Calculated properties

- rhombohedral AgBiP2Se6 in #148: revTPSS calculated least direct gap 1.61 eV [measured: smallest direct gap = 1.67 eV (at 20 K, by thermoreflectance, on a thin flake)]
- ZrCl4 in P2/c: HSE06 lattice constant a 6.971 Å, lattice constant b 8.278 Å, lattice constant c 6.314 Å, cell angle β 105.45 degrees [measured: a = 6.361, b = 7.407, c = 6.256 Å (X-ray diffraction, on the paper's own axes)]
- rutile-type FeF2: HSE06+D3 (remark: D3 may have made this false) elastic constant C33 177 GPa, elastic constant C44 35.3 GPa, elastic constant C66 84.1 GPa [measured: C33 = 173.2 GPa (298 K)]
- zinc-blende CuCl: HSE06 static dielectric constant 6.6 [measured: static permittivity = 8.3 (cubic, -43m, clamped)]
- Pb4FeSb6S14 in P21/c, on the r2SCAN+D3 structure: PBEsol+U (remark: D3 may have made this false; on the structure from r²SCAN+D3) electronic permittivity 12.8
- Ag3PO4 in P-43n: HSEsol calculated least direct gap 1.83 eV
- CdI2-type CoBr2, r2SCAN+U+rVV10 relaxed structure: r2SCAN+U+rVV10 with independent particles and G0W0's gap, where absorption reaches 1 per μm (remark: by direct transitions alone, 0.40 eV above the indirect gap) calculated optical gap 3.31 eV [measured: CoBr2 (P-3m1): band gap = 3.0 eV (film, 1 layer, scanning tunnelling spectroscopy)]
- antifluorite Na2O: revTPSS formation energy -1.20 eV per atom [measured: formation enthalpy = -414.22 kJ/mol (298.15 K)]
- full-Heusler Ru2TiSi: vdW-DF3-opt2 lattice constant a 5.967 Å [measured: a = 5.96 Å (L2_1, powder, XRD Rietveld refinement)]
- Cs2TeI6 in Fm-3m: HSEsol formation energy -0.90 eV per atom
- Ta4AlC3 MAX phase: vdW-DF3-opt2 bulk modulus 246 GPa [measured: bulk modulus = 261 GPa (powder, anvil cell compression)]
- L12 Zr3Al: r2SCAN+D4 spin moment of Zr 0.00 μB
- orthorhombic BiPS4 in #73: r2SCANh calculated band gap 2.46 eV
- orthorhombic YFeO3 in #62: revTPSS spin moment of Fe 3.61 μB
- zircon-type BiVO4: r2SCANh elastic constant C33 298 GPa, elastic constant C44 39.4 GPa, elastic constant C66 9.8 GPa
- orthorhombic KFeO2 in #61: vdW-DF2 spin moment of Fe 3.23 μB [measured: ordered moment = 3.91 μB (for Fe)]
- Co2FeSi in Fm-3m: optB88-vdW lattice constant a 5.622 Å [measured: a = 5.645 Å (powder XRD)]
- orthorhombic LuSi in #63: vdW-DF-cx formation energy -0.85 eV per atom
- orthorhombic CsLu7Se11 in #64, geometry: r2SCAN-rVV10: LC-ωPBE calculated least direct gap 6.90 eV
- rhodochrosite (MnCO3) in #167: r2SCANh (remark: in its own antiferromagnetic order) net magnetic moment 0.00 μB per atom
- hexagonal Zr5Sn3 in #193: r²SCAN cohesive energy 5.39 eV per atom
- cubic BaF2 in Fm-3m: PBE elastic constant C33 87.5 GPa, elastic constant C44 23.2 GPa, elastic constant C66 23.2 GPa [measured: C44 = 24.9 GPa (fluorite, single crystal)]
- orthorhombic SmAlO3 in #62, geometry: r2SCAN-rVV10: r²SCAN electronic permittivity 4.10
- witherite (BaCO3): LDA lattice constant a 6.146 Å, lattice constant b 5.238 Å, lattice constant c 8.820 Å [measured: a = 6.436, b = 5.31, c = 8.912 Å (298 K, diffraction, on the paper's own axes)]
- orthorhombic CsPbI2Br in #62, geometry: r2SCAN-rVV10: evGW0 calculated band gap 3.36 eV
- Cd4As2Br3 in Pa-3: LDA formation energy -0.44 eV per atom
- wolframite-type MgMoO4: RPBE (remark: of the electrons alone, at long wavelengths) refractive index 2.15, birefringence 0.276 [measured: MgMoO4 (C2/m): refractive index = 1.83 (powder, at 589 nm, middle principal value, grain immersion in white light)]
- Heusler Pd2HfAl in #225: BLYP formation energy -0.80 eV per atom
- hexagonal Na2O2 in #189: r2SCAN+D3 formation energy -1.25 eV per atom [measured: formation enthalpy = -510.9 kJ/mol (298 K)]
- cubic NbFeSb in #216: revPBE+D3 lattice constant a 5.866 Å [measured: a = 5.95 Å (half-Heusler)]
- defect chalcopyrite CdGa2S4 in #82: LDA volume 21.3 Å³ per atom [measured: volume = 22.37 Å³/atom (diffraction)]
- monoclinic Rb3Ta2AsS11 in #9: HSE06, corrected for spin-orbit coupling formation energy -0.94 eV per atom